Formula, Space group, System, Method, Atomic volume [Å3/atom], lab value
ZrTa₃Pt₂Ge₄ (zirconium tantalum platinum germanide), Cm, -, PET-OMAD-S (machine-learned potential), 16.5, -
Bi₂GeO₅, Cmc2₁, biaxially strained by -1% in the (100) plane, PET-OMAD-S (machine-learned potential), 14.2, unstrained Bi2GeO5 (Cmc21): volume 14.46 Å³/atom (diffraction)